With DFT (PBEsol), we obtain for orthorhombic B₄PAsSb₂ [Pmm2] a B_0 of 126 GPa. With r2SCAN meta-GGA, we obtain for MgMnPt2 [Pmmm] (+1.5% uniaxial strain along [110]) a DOS within ~0.4 eV of E_F of 0.276 states/eV per atom, a maximum phonon frequency at Γ (simulation cell) of 299.9 cm-1, a largest single-site spin moment (m_max) of 4.218 μB, an E_strain of 1.434 meV per atom and an applied uniaxial stress (σ > 0 for tension) of 2.093 GPa. Calculations on orthorhombic Cu₂Ni [Cmcm] with HSE06 hybrid DFT yield a volume of 11.4 Å3/atom. Calculations on Zr2P2O [C2/m] (-2% biaxial strain in the (100) plane) with DFT (PBEsol) yield a theoretical electronic band gap of 0.00 eV. Calculations on tetradymite Bi₂Te₂S with rVV10 (remark: without LO-TO splitting) yield a highest-frequency Γ mode without LO–TO splitting of 183 cm-1. With SevenNet-0 (machine-learned potential), we obtain for cubic RhAgRb₂F₆ [Fm3̄m] a formation energy of -2.00 eV/atom. With r2SCAN meta-GGA, we obtain for CsCl-type barium monotelluride (-1.5% biaxial strain parallel to (001)) a crystal density of 5.920 g cm⁻³, a mean NN distance of 3.641 Å, a smallest first-neighbour distance of tellurium of 3.641 Å, a d_max from Te to its first coordination shell of 3.641 Å and an ε_zz (z normal to the (001) plane) of 0.344 %. As measured, unstrained BaTe (phase not stated) has a density of 5.13 g/cm³ (cubic). With DFT (PBEsol), we obtain for monoclinic Rb₄CsF₅ [C2/m] a volume of 22.9 Å3/atom. With LC-ωPBE, we obtain for trigonal ScNaS₂ [P3̄m1] a theoretical minimum direct band gap of 8.656 eV. With SCAN, we obtain for delafossite silver aluminium oxide [R3̄m] (+0.75% biaxial strain parallel to (101̄0)) a theoretical electronic band gap of 1.71 eV. Experimentally, unstrained AgAlO2 (3-layer polytype, R-3m) has a band gap of 3.2 eV (powder, diffuse reflectance). Calculations on Sc3ZrAs2 [P-4m2] with PET-MAD-S 1.6 (machine-learned potential) yield a Voigt–Reuss–Hill shear modulus of 45.52 GPa, a Young's modulus (Voigt–Reuss–Hill average) of 115.5 GPa, an elastic stiffness constant C11 of 118.4 GPa, an elastic stiffness constant C12 of 64.28 GPa, an elastic stiffness constant C13 of 48.30 GPa and an elastic stiffness constant C33 of 199.3 GPa. With HSEsol, we obtain for rhombohedral WTiHfC₂ [R3m] a theoretical electronic band gap of 0.00 eV. Calculations on tetragonal CuAgTi [I4mm] with HSE06 hybrid DFT yield a theoretical electronic band gap of 0.00 eV. With PET-OMAD-S (machine-learned potential), we obtain for CuInGe [F-43m] a volume of 19.5 Å3/atom. Calculations on orthorhombic indium orthoniobate [Pnc2] (-1.2% biaxial strain parallel to (001)) with rMS-RPBEl yield a volume of 12.4 Å3/atom. Experiment gives unstrained InNbO4 (P2/c) a volume of 11.96 Å³/atom (diffraction). Calculations on B4AlSb3As2 [Imm2] (+1.5% uniaxial strain along [001]) with PET-MAD-S 1.6 (machine-learned potential) yield a softest optical mode frequency at q = 0 (negative if unstable) of 78.49 cm-1.